Computed values

Task: estimate the MS2 result for Sr2SnS3F2 (#62).
Answer: a 5.938 Å, b-axis lattice constant 19.008 Å and c-axis length 5.935 Å
Measurements on it find a = 5.936, b = 18.842, c = 5.949 Å (diffraction, on the paper's own axes).

Task: estimate the HSE06+D3 result for orthorhombic SiS2 (Ibam).
Answer: a 5.323 Å, b-axis lattice constant 9.516 Å and c-axis length 5.497 Å
Measurements on SiS2 (Ibam) find a = 5.564 Å (structure determination, on the paper's own axes).

Task: estimate the HSEsol result for CsCu2I3 (#63).
Answer: a 10.183 Å, b-axis lattice constant 13.161 Å and c-axis length 6.140 Å
Measurements on it find a = 10.548, b = 13.172, c = 6.097 Å (diffraction, on the paper's own axes).

Task: estimate the HSE06+D3 result for CeVO4 (I41/amd).
Answer: a 7.328 Å and c-axis length 6.449 Å
When it is measured, a = 7.402, c = 6.498 Å (zircon, 300 K, neutron powder diffraction).

Task: estimate the r2SCANh result for Pb2(VO)3(SeO3)5 (#62).
Answer: a 17.001 Å, b-axis lattice constant 10.715 Å and c-axis length 9.041 Å
When it is measured, a = 17.013, b = 10.71, c = 9.059 Å (293 K, diffraction, on the paper's own axes).

Q: What does BLYP give for Zn2PN3 (#36)?
A: The a is 9.510 Å, the b-axis lattice constant is 5.558 Å and the c-axis length is 5.046 Å.
Experimentally, Zn2PN3 (Cmc21) has a = 9.378, b = 5.477, c = 4.924 Å (powder X-ray diffraction, on the paper's own axes).

Task: estimate the vdW-DF3-opt2 result for potassium fluoride (#225).
Answer: a 5.311 Å
As measured, it has a = 5.33 Å (sodium chloride structure, 298 K).

Task: estimate the optB88-vdW result for Be4Si2O7(OH)2 (#36).
Answer: a 8.732 Å, b-axis lattice constant 15.218 Å and c-axis length 4.587 Å
In the lab, it shows a = 8.713, b = 15.268, c = 4.568 Å (diffraction, on the paper's own axes).

Q: What does r2SCANh give for yttrium trichloride (#12)?
A: The a is 6.932 Å, the b-axis lattice constant is 11.966 Å, the c-axis length is 6.587 Å and the lattice angle β is 109.86 °.
As measured, it has a = 6.92, b = 11.94, c = 6.44 Å (diffraction, on the paper's own axes).

Q: What does r2SCAN0 give for Cu2CoSnS4 (I-42m)?
A: The a is 5.403 Å and the c-axis length is 10.835 Å.
In experiments on it, a = 5.396, c = 10.789 Å (diffraction).

Task: estimate the BEEF-vdW result for Na6Si3OS8 (#14).
Answer: a 6.873 Å, b-axis lattice constant 14.434 Å, c-axis length 17.622 Å and lattice angle β 111.17 °

Q: What does hybrid DFT (HSE06) give for caesium triborate (#19)?
A: The a is 6.016 Å, the b-axis lattice constant is 8.470 Å and the c-axis length is 9.918 Å.
Measurements on it find a = 6.18, b = 8.48, c = 9.17 Å (diffraction, on the paper's own axes).

Q: What does RPBE give for NiB (Cmcm)?
A: The a is 2.974 Å, the b-axis lattice constant is 7.412 Å and the c-axis length is 3.000 Å.
Experimentally, NiB (Cmcm) has a = 2.925, b = 7.396, c = 2.966 Å (diffraction, on the paper's own axes).

Q: What does DFT (r2SCAN) give for PbVO3Cl (#62)?
A: The a is 10.195 Å, the b-axis lattice constant is 5.273 Å and the c-axis length is 7.188 Å.
Measurements on it find a = 10.058, b = 5.289, c = 7.187 Å (single crystal, 298 K, single-crystal X-ray diffraction, on the paper's own axes).

Q: What does DFT (r2SCAN) give for Ba5Nb4O15 (P-3m1)?
A: The a is 5.811 Å and the c-axis length is 11.821 Å.
In the lab, it shows a = 5.788, c = 11.778 Å (5H).

Task: estimate the vdW-DF3-opt2 result for α-VIr (#65).
Answer: a 5.787 Å, b-axis lattice constant 6.710 Å and c-axis length 2.795 Å
Measurements on it find a = 5.791, b = 6.756, c = 2.796 Å (diffraction, on the paper's own axes).

Task: estimate the r2SCAN+rVV10 result for Na2MnGe2Se6 (I4/mcm).
Answer: a 7.745 Å and c-axis length 18.980 Å
Experiment gives it a = 7.772, c = 19.077 Å (153 K, diffraction).

Task: estimate the vdW-DF-cx result for Ba5Ta4O15 (#164).
Answer: a 5.775 Å and c-axis length 11.767 Å
As measured, it has a = 5.789, c = 11.82 Å (298 K, powder X-ray diffraction).

Q: What does revTPSS give for Pd2In3 (#164)?
A: The a is 4.513 Å and the c-axis length is 5.530 Å.
Experimentally, it has a = 4.535, c = 5.512 Å (D5_13).

Task: estimate the hybrid DFT (HSE06) result for C15 YIr2.
Answer: a 7.517 Å
Experimentally, it has a = 7.524 Å (C15 Cu2Mg type).

Q: What does vdW-DF3-opt2 give for cubic barium zirconium oxide (#221)?
A: The a is 4.199 Å.
When it is measured, a = 4.192 Å (cubic perovskite).

Q: What does RPBE give for L12 PdCu3 (Pm-3m)?
A: The a is 3.761 Å.
As measured, PdCu3 (Pm-3m) has a = 3.722 Å (L1_2).

Q: What does BEEF-vdW give for orthorhombic germanium disulphide (#43)?
A: The a is 11.872 Å, the b-axis lattice constant is 23.039 Å and the c-axis length is 7.340 Å.
Experiment gives it a = 11.66, b = 22.34, c = 6.86 Å (diffraction, on the paper's own axes).

Q: What does rev-vdW-DF2 give for mercury monochloride (#139)?
A: The a is 4.496 Å and the c-axis length is 11.026 Å.
Experimentally, it has a = 4.478, c = 10.91 Å (calomel, 299 K, X-ray diffraction).